Computed values

tungsten molybdenum sulfide WMoS4, isolated sheet, biaxially strained in plane by +1% by GFN1-xTB (tight binding) → calculated smallest direct gap 1.617 eV
γ-Si3N4 [Fd-3m] by GFN1-xTB (tight binding) → calculated smallest direct gap 4.548 eV; vs experiment: band gap = 4.8 eV (cubic spinel, powder, soft X-ray absorption and emission spectroscopy)
BiSb3Se3Te3 [R3m] by HSE06 (remark: doubtful: the step to a band edge, which was taken from another method's bands, may not hold here) → calculated smallest direct gap 0.292 eV
6H-SiC by HSE06@PBE → calculated smallest direct gap 4.182 eV; vs experiment: SiC (3C, F-43m): smallest direct gap = 6.0 eV (298 K)